DFT results

MgTe (Fm-3m) (+1% uniaxial strain along [001]) was studied in LDA, where its photon energy at which the absorption coefficient reaches 10 μm⁻¹ equals 2.468 eV, its reflectance R at λ = 589 nm equals 33.09 %, its index of refraction at 589 nm equals 3.708, its imaginary refractive index (589 nm) equals 0.006, its index of refraction at 193 nm equals 1.238 and its imaginary refractive index (193 nm) equals 2.748.

Sr3MoO6 (C2/m, #12) (at 5 gigapascals) was studied in HSE, where its photon energy at which the absorption coefficient reaches 10 μm⁻¹ equals 4.355 eV, its reflectance R at λ = 589 nm equals 12.50 %, its index of refraction at 589 nm equals 2.094, its imaginary refractive index (589 nm) equals 0.000, its index of refraction at 193 nm equals 1.497 and its imaginary refractive index (193 nm) equals 0.614.

Within r²SCAN, moissanite-6H (silicon carbide) is found to have a photon energy at which the absorption coefficient reaches 10 μm⁻¹ of 5.066 eV, a reflectance R at λ = 589 nm of 20.43 %, an index of refraction at 589 nm of 2.650, an imaginary refractive index (589 nm) of 0.000, an index of refraction at 193 nm of 3.969 and an imaginary refractive index (193 nm) of 1.238. As measured, it has a refractive index of 2.67 (α, 6H).

KVBr6 (F-43m) was studied in HSEsol, where its photon energy at which the absorption coefficient reaches 10 μm⁻¹ equals 1.683 eV, its reflectance R at λ = 589 nm equals 48.83 %, its index of refraction at 589 nm equals 2.035, its imaginary refractive index (589 nm) equals 2.587, its index of refraction at 193 nm equals 1.008 and its imaginary refractive index (193 nm) equals 0.797.

Within rev-vdW-DF2+U, GeSiO3 (Pm-3m, #221) (same cell size and shape as GeTiO3) is found to have a photon energy at which the absorption coefficient reaches 10 μm⁻¹ of 2.953 eV, a reflectance R at λ = 589 nm of 25.69 %, an index of refraction at 589 nm of 3.050, an imaginary refractive index (589 nm) of 0.128, an index of refraction at 193 nm of 0.939 and an imaginary refractive index (193 nm) of 1.988.

strontium orthostannate (Fddd, #70) was studied in DD-r2SCANH, where its photon energy at which the absorption coefficient reaches 10 μm⁻¹ equals 5.998 eV, its reflectance R at λ = 589 nm equals 6.980 %, its index of refraction at 589 nm equals 1.718, its imaginary refractive index (589 nm) equals 0.000, its index of refraction at 193 nm equals 2.047 and its imaginary refractive index (193 nm) equals 0.242.

Within GGA-PBEsol, Ba2MgSeO6 (Fm-3m, #225) (ε_biax = -1.2% in the (001) plane) is found to have a photon energy at which the absorption coefficient reaches 10 μm⁻¹ of 5.621 eV, a reflectance R at λ = 589 nm of 14.76 %, an index of refraction at 589 nm of 2.227, an imaginary refractive index (589 nm) of 0.196, an index of refraction at 193 nm of 2.487 and an imaginary refractive index (193 nm) of 0.469.

NaLiRaSnSe4 (I-4, #82) (biaxially strained by -2.4% in the (001) plane, cell otherwise fixed) was studied in r²SCAN, where its photon energy at which the absorption coefficient reaches 10 μm⁻¹ equals 3.021 eV, its reflectance R at λ = 589 nm equals 19.23 %, its index of refraction at 589 nm equals 2.562, its imaginary refractive index (589 nm) equals 0.000, its index of refraction at 193 nm equals 1.987 and its imaginary refractive index (193 nm) equals 1.780.

Within HSE, Pb2Cd3SnS6 (P3m1, #156) is found to have a photon energy at which the absorption coefficient reaches 10 μm⁻¹ of 1.802 eV, a reflectance R at λ = 589 nm of 39.79 %, an index of refraction at 589 nm of 4.159, an imaginary refractive index (589 nm) of 1.007, an index of refraction at 193 nm of 1.214 and an imaginary refractive index (193 nm) of 1.807.

Within rev-vdW-DF2, TiZr2S5Se (Cm, #8) is found to have a photon energy at which the absorption coefficient reaches 10 μm⁻¹ of 1.151 eV, a reflectance R at λ = 589 nm of 41.23 %, an index of refraction at 589 nm of 3.240, an imaginary refractive index (589 nm) of 2.018, an index of refraction at 193 nm of 1.606 and an imaginary refractive index (193 nm) of 1.967.

Within r2SCAN+D3(BJ), t-selenium (+1.5% [11-20]/[0001] shear strain) (remark: doubtful: it relaxed to a cell whose proportions differ from the given one's by over 8%) is found to have a photon energy at which the absorption coefficient reaches 10 μm⁻¹ of 1.629 eV, a reflectance R at λ = 589 nm of 34.59 %, an index of refraction at 589 nm of 3.759, an imaginary refractive index (589 nm) of 0.582, an index of refraction at 193 nm of 1.669 and an imaginary refractive index (193 nm) of 1.160. Experiment gives unstrained Se (trigonal, class 32, P3121) a refractive index of 2.737 (single crystal, at 1150 nm, in the basal plane).

RbAlS2 (P4_2/m, #84) was studied in r2SCAN0, where its photon energy at which the absorption coefficient reaches 10 μm⁻¹ equals 6.254 eV, its reflectance R at λ = 589 nm equals 6.234 %, its index of refraction at 589 nm equals 1.665, its imaginary refractive index (589 nm) equals 0.000, its index of refraction at 193 nm equals 2.140 and its imaginary refractive index (193 nm) equals 0.205.

AgNaIn2Te4 (I-42m, #121) was studied in r²SCAN, where its photon energy at which the absorption coefficient reaches 10 μm⁻¹ equals 1.905 eV, its reflectance R at λ = 589 nm equals 25.86 %, its index of refraction at 589 nm equals 2.947, its imaginary refractive index (589 nm) equals 0.565, its index of refraction at 193 nm equals 1.403 and its imaginary refractive index (193 nm) equals 2.115.

AgAlGeS4 (I-4, #82) (under uniaxial strain of +1% in the [001] direction) was studied in HSE, where its photon energy at which the absorption coefficient reaches 10 μm⁻¹ equals 3.570 eV, its reflectance R at λ = 589 nm equals 19.06 %, its index of refraction at 589 nm equals 2.550, its imaginary refractive index (589 nm) equals 0.000, its index of refraction at 193 nm equals 2.817 and its imaginary refractive index (193 nm) equals 1.916.

In4Al2Sb3As3 (P-4m2, #115) (ε_biax = -2.4% in the (001) plane) was studied in r²SCAN, where its photon energy at which the absorption coefficient reaches 10 μm⁻¹ equals 1.942 eV, its reflectance R at λ = 589 nm equals 36.50 %, its index of refraction at 589 nm equals 3.935, its index of refraction at 193 nm equals 0.948 and its imaginary refractive index (193 nm) equals 2.342.

stannite copper zinc silicon sulfide (ε_biax = +0.8% in the (110) plane) was studied in r²SCAN, where its photon energy at which the absorption coefficient reaches 10 μm⁻¹ equals 2.970 eV, its reflectance R at λ = 589 nm equals 23.71 %, its index of refraction at 589 nm equals 2.896, its imaginary refractive index (589 nm) equals 0.074, its index of refraction at 193 nm equals 2.454 and its imaginary refractive index (193 nm) equals 1.473.

Within HSE, andalusite (Al2SiO5) is found to have a photon energy at which the absorption coefficient reaches 10 μm⁻¹ of 8.725 eV, a reflectance R at λ = 589 nm of 5.082 %, an index of refraction at 589 nm of 1.582, an imaginary refractive index (589 nm) of 0.000, an index of refraction at 193 nm of 1.701 and an imaginary refractive index (193 nm) of 0.000. Experimentally, it has a refractive index of 1.638 (andalusite, at 589 nm, mean refractive index).

double perovskite strontium aluminum tantalate (ε_biax = +1% in the (110) plane) was studied in GGA-PBEsol, where its photon energy at which the absorption coefficient reaches 10 μm⁻¹ equals 4.333 eV, its reflectance R at λ = 589 nm equals 14.89 %, its index of refraction at 589 nm equals 2.257, its imaginary refractive index (589 nm) equals 0.000, its index of refraction at 193 nm equals 2.004 and its imaginary refractive index (193 nm) equals 0.664.

Mg6TiSe8 (Fm-3m, #225) was studied in DD-RSH-CAM, where its photon energy at which the absorption coefficient reaches 10 μm⁻¹ equals 2.492 eV, its reflectance R at λ = 589 nm equals 22.87 %, its index of refraction at 589 nm equals 2.833, its imaginary refractive index (589 nm) equals 0.000, its index of refraction at 193 nm equals 2.833 and its imaginary refractive index (193 nm) equals 0.907.

RhSnTe (P2_1/c, #14) was studied in GGA-PBEsol, where its photon energy at which the absorption coefficient reaches 10 μm⁻¹ equals 0.862 eV, its reflectance R at λ = 589 nm equals 52.85 %, its index of refraction at 589 nm equals 4.597, its imaginary refractive index (589 nm) equals 2.770, its index of refraction at 193 nm equals 1.223 and its imaginary refractive index (193 nm) equals 2.268.

Within GGA-PBEsol, FrNa2LiCu2P2 (C2/m) is found to have a photon energy at which the absorption coefficient reaches 10 μm⁻¹ of 1.378 eV, a reflectance R at λ = 589 nm of 34.43 %, an index of refraction at 589 nm of 3.320, an imaginary refractive index (589 nm) of 1.261, an index of refraction at 193 nm of 1.210 and an imaginary refractive index (193 nm) of 1.353.

lanthanum fluoride (P6_3/mmc, #194) (+2% uniaxial deformation along [0001], cell otherwise fixed) was studied in B3PW91, where its photon energy at which the absorption coefficient reaches 10 μm⁻¹ equals 9.795 eV, its reflectance R at λ = 589 nm equals 5.471 %, its index of refraction at 589 nm equals 1.611, its imaginary refractive index (589 nm) equals 0.000, its index of refraction at 193 nm equals 1.712 and its imaginary refractive index (193 nm) equals 0.000. In experiments on unstrained LaF3 (tysonite, P-3c1), the refractive index is 1.6 (single crystal).

Within r²SCAN, Y2Ga4AlBN8 (Amm2, #38) is found to have a photon energy at which the absorption coefficient reaches 10 μm⁻¹ of 3.239 eV, a reflectance R at λ = 589 nm of 21.34 %, an index of refraction at 589 nm of 2.717, an imaginary refractive index (589 nm) of 0.003, an index of refraction at 193 nm of 2.533 and an imaginary refractive index (193 nm) of 1.655.

Within revPBE0, BaAs3 (P2_1/c, #14) (same cell size and shape as BaP3) is found to have a photon energy at which the absorption coefficient reaches 10 μm⁻¹ of 2.486 eV, a reflectance R at λ = 589 nm of 33.50 %, an index of refraction at 589 nm of 3.748, an imaginary refractive index (589 nm) of 0.002, an index of refraction at 193 nm of 2.310 and an imaginary refractive index (193 nm) of 2.346.

Within HSE, ScGa2InN4 (Pmm2) is found to have a photon energy at which the absorption coefficient reaches 10 μm⁻¹ of 3.979 eV, a reflectance R at λ = 589 nm of 16.80 %, an index of refraction at 589 nm of 2.389, an imaginary refractive index (589 nm) of 0.000, an index of refraction at 193 nm of 2.963 and an imaginary refractive index (193 nm) of 1.394.

Within HSE, As2TeO6 (Cmce, #64) is found to have a photon energy at which the absorption coefficient reaches 10 μm⁻¹ of 3.703 eV, a reflectance R at λ = 589 nm of 15.42 %, an index of refraction at 589 nm of 2.293, an imaginary refractive index (589 nm) of 0.018, an index of refraction at 193 nm of 2.187 and an imaginary refractive index (193 nm) of 0.949.

Within rev-vdW-DF2, Bi4Ge3O12 (I4/mmm) (+4.5% uniaxial strain along [110], other dimensions held) is found to have a photon energy at which the absorption coefficient reaches 10 μm⁻¹ of 3.346 eV, a reflectance R at λ = 589 nm of 23.09 %, an index of refraction at 589 nm of 2.848, an imaginary refractive index (589 nm) of 0.079, an index of refraction at 193 nm of 2.296 and an imaginary refractive index (193 nm) of 2.147. In experiments on unstrained Bi4Ge3O12 (I-43d), the refractive index is 2.15 (quoted scintillator value).

Within HSE, BaCdNH (P63mc) is found to have a photon energy at which the absorption coefficient reaches 10 μm⁻¹ of 3.248 eV, a reflectance R at λ = 589 nm of 22.16 %, an index of refraction at 589 nm of 2.779, an imaginary refractive index (589 nm) of 0.017, an index of refraction at 193 nm of 1.801 and an imaginary refractive index (193 nm) of 1.347.

Within HSE, cadmium diarsenide (I4_122, #98) (ε_biax = +1% in the (110) plane) is found to have a photon energy at which the absorption coefficient reaches 10 μm⁻¹ of 2.159 eV, a reflectance R at λ = 589 nm of 36.93 %, an index of refraction at 589 nm of 4.053, an imaginary refractive index (589 nm) of 0.415, an index of refraction at 193 nm of 1.429 and an imaginary refractive index (193 nm) of 2.263.

Pb4HgSeTe4 (I4/mmm, #139) was studied in r²SCAN, where its photon energy at which the absorption coefficient reaches 10 μm⁻¹ equals 1.242 eV, its reflectance R at λ = 589 nm equals 60.20 %, its imaginary refractive index (589 nm) equals 3.717, its index of refraction at 193 nm equals 1.208 and its imaginary refractive index (193 nm) equals 1.260.

NaLi2AcP2 (P-3m1, #164) (under uniaxial strain of -0.8% in the [0001] direction) was studied in HSE, where its photon energy at which the absorption coefficient reaches 10 μm⁻¹ equals 2.215 eV, its reflectance R at λ = 589 nm equals 31.61 %, its index of refraction at 589 nm equals 3.536, its imaginary refractive index (589 nm) equals 0.328, its index of refraction at 193 nm equals 2.099 and its imaginary refractive index (193 nm) equals 2.324.

Within GGA-PBEsol, Li4SnSiS6 (P1, #1) (+4.5% uniaxial deformation along [100], cell otherwise fixed) is found to have a photon energy at which the absorption coefficient reaches 10 μm⁻¹ of 2.580 eV, a reflectance R at λ = 589 nm of 19.93 %, an index of refraction at 589 nm of 2.613, an imaginary refractive index (589 nm) of 0.001, an index of refraction at 193 nm of 2.132 and an imaginary refractive index (193 nm) of 1.419.